- Au4Sb (Imma): r²SCAN interband ε2 (0.5 eV) 103, interband ε2 (0.75 eV) 61, interband ε2 (1 eV) 42, interband ε2 (1.25 eV) 34, interband ε2 (1.5 eV) 29, interband ε2 (2 eV) 23
- NiCu3 (Pm-3m, cubic): r²SCAN electrons per atom (filled shells, Ni 3d) 9.0, band centre from the Fermi level (filled shells, Ni 3d) -1.24 eV, electrons per atom (filled shells, Cu 3d) 9.8, band centre from the Fermi level (filled shells, Cu 3d) -2.87 eV
- NdCuIn (P-62m, hexagonal): r²SCAN interband ε2 (3 eV) 17, interband ε2 (5 eV) 7.2
- Ni9Se8 (Fm-3m, cubic): r²SCAN electrons per atom (filled shells, Ni 3d) 8.8, band centre from the Fermi level (filled shells, Ni 3d) -2.28 eV, electrons per atom (filled shells, Se 4p) 4.5, band centre from the Fermi level (filled shells, Se 4p) -4.69 eV
- cubic cesium antimonide (Fm-3m, cubic): HSE06 computed least direct gap 1.76 eV, computed band gap with spin-orbit coupling 1.37 eV, computed least direct gap with spin-orbit coupling 1.64 eV; vs expt.: band gap = 1.6 eV (DO3); Cs3Sb (alloy, Fd-3m): band gap = 1.6 eV (300 K)
- CaTi4Se8 (R-3m, rhombohedral): r²SCAN bulk over shear modulus 1.49, longitudinal sound speed 4.01 km/s, transverse sound speed 2.39 km/s, mean sound speed 2.64 km/s, Debye temperature 271 K, minimum lattice thermal conductivity 0.58 W/(m K)
- Rb2AgCl2F2 (I4/mmm, tetragonal): r²SCAN states at the Fermi level per eV per atom of its element (Ag 4d) 0.42, states at the Fermi level per eV per atom of its element (Cl 3p) 0.10, states at the Fermi level per eV per atom of its element (F 2p) 0.11
- Sr10Cu5WMo4O30 (C2/m, monoclinic): r²SCAN+U sizes of spin moments (with spin-orbit coupling, Cu) 0.72 μB
- LaTiPt2Al (I-4m2): r²SCAN states at the Fermi level per eV per atom of its element (La 5d) 0.91, states at the Fermi level per eV per atom of its element (La 4f) 0.12, states at the Fermi level per eV per atom of its element (Ti 3d) 1.90, states at the Fermi level per eV per atom of its element (Pt 5d) 0.29, states at the Fermi level per eV per atom of its element (Al 3p) 0.62
- LaCu2In2 (I4/mmm): r²SCAN quadrupole coupling size (Cu) 10.9 MHz, highest NQR line (Cu) 5.46 MHz, field gradient Vzz (In) -8.18 ×10²¹ V/m², field gradient's asymmetry (In) 0.00, quadrupole coupling size (In) 153 MHz, highest NQR line (In) 25.4 MHz
- Mn2(CO3)3 (manganese(III) carbonate) (P1, triclinic): r²SCAN+U electron density of states mass 2.6 m_e, effective density of conduction states at 300 K 1e+20 per cm³, distance to the next conduction band of its spin 0.21 eV, distance to the conduction bottom of the other spin 0.35 eV, hole mass 5.5 m_e, hole density of states mass 4.5 m_e
- GeVTe3 (R-3): r²SCAN+rVV10 states at Fermi level with spin-orbit coupling 0.23 per eV per atom
- LaInGeS4 (P21): r²SCAN+rVV10 shear modulus 14.2 GPa, Young's modulus 35.1 GPa, Poisson ratio 0.23, density 4.16 g/cm³, hydrostatic bulk modulus 21.2 GPa, universal anisotropy index 0.89
- Ti8IrAl2 (Immm, orthorhombic): r²SCAN resistivity times mean free path along worst axis 49.8 ×10⁻¹⁶ Ω m²
- InGa5 (Cmmm): r²SCAN electrons per atom (filled shells, Ga 4p) 1.8, band centre from the Fermi level (filled shells, Ga 4p) -4.15 eV
- Zr8Te2S (C2/m, monoclinic): r²SCAN reflectance (450 nm) 51 %, reflectance (550 nm) 53 %, reflectance (633 nm) 53 %, reflectance (650 nm) 53 %
- SrCaZn2 (R3m, rhombohedral): r²SCAN electrons per atom (filled shells, Zn 3d) 10, band centre from the Fermi level (filled shells, Zn 3d) -7.38 eV
- TaPd2Te3 (P2_1/m, monoclinic): r²SCAN+rVV10 resistivity times mean free path along worst axis 193 ×10⁻¹⁶ Ω m²
- ScZr2Zn (Immm): r²SCAN mean Bader basin volume (Sc) 13.6 Å³, mean Bader basin volume (Zr) 23.3 Å³, mean Bader basin volume (Zn) 24.9 Å³
- Li3Sc2VO6 (P-1): r²SCAN+U net moment 0.00 μB/atom
- LaIr6Sn4 (P-6m2, hexagonal): r²SCAN plasma frequency 2.72 eV, rms Fermi velocity 3.78 ×10⁵ m/s, resistivity times mean free path 27.6 ×10⁻¹⁶ Ω m², lowest plasma frequency 2.47 eV, highest plasma frequency 3.16 eV, resistivity times mean free path along best axis 21.0 ×10⁻¹⁶ Ω m²
- C14H10MnN6O4 (Cc, monoclinic): r²SCAN+rVV10 net moment 0.00 μB/atom
- La4RhSn2 (P2_1/m, monoclinic): r²SCAN nearest neighbours (La–Rh) 2.55 Å, nearest neighbours (Rh–Sn) 2.68 Å, nearest neighbours (La–Sn) 3.34 Å
- Dy5Ge3B (P6_3/mcm, hexagonal): r²SCAN electrons per atom (filled shells, Dy 5d) 2.0, band centre from the Fermi level (filled shells, Dy 5d) -2.09 eV, electrons per atom (filled shells, Ge 4s) 1.4, band centre from the Fermi level (filled shells, Ge 4s) -8.15 eV, electrons per atom (filled shells, Ge 4p) 3.1, band centre from the Fermi level (filled shells, Ge 4p) -1.92 eV
- NbV5Ga6 (P2/m, monoclinic): r²SCAN energy of formation -0.28 eV/atom
- Mg5Rh6Sb (Immm, orthorhombic): r²SCAN interband ε2 (3 eV) 9.4, interband ε2 (5 eV) 7.1
- Pd5Ag2Bi2 (C2/m): r²SCAN resistivity times mean free path along worst axis 13.9 ×10⁻¹⁶ Ω m²
- Zr4ZnAl (I422): r²SCAN colour CIELAB (L*) 83, colour CIELAB (a*) -4, colour CIELAB (b*) 2, colour CIELAB (C*) 4
- Ni6RhIr (P-6m2): r²SCAN shear modulus 73.6 GPa, Young's modulus 200 GPa, Poisson ratio 0.36, density 11.6 g/cm³, hydrostatic bulk modulus 238 GPa, universal anisotropy index 0.63
- Ba3MnSb2O9 (C2/c, monoclinic): r²SCAN+U shifted to the HSE06 gap onset of direct absorption at 1 per μm 3.77 eV, computed onset above band gap 0.71 eV, onset of direct absorption at 10 per μm 4.45 eV, direct absorption at 589 nm 0.00 per μm, efficiency of an ideal solar cell 0.5 μm thick by direct absorption 0.8 %
- Zr3Ir2CuZn2Al (Amm2, orthorhombic): r²SCAN plasma frequency 3.53 eV, rms Fermi velocity 3.70 ×10⁵ m/s, resistivity times mean free path 16.8 ×10⁻¹⁶ Ω m², lowest plasma frequency 2.14 eV, highest plasma frequency 5.25 eV, resistivity times mean free path along best axis 8.16 ×10⁻¹⁶ Ω m²
- Fe3B4 (Immm, orthorhombic): r²SCAN elastic constant (C11) 362 GPa, elastic constant (C12) 174 GPa, elastic constant (C13) 164 GPa, elastic constant (C22) 512 GPa, elastic constant (C23) 170 GPa, elastic constant (C33) 525 GPa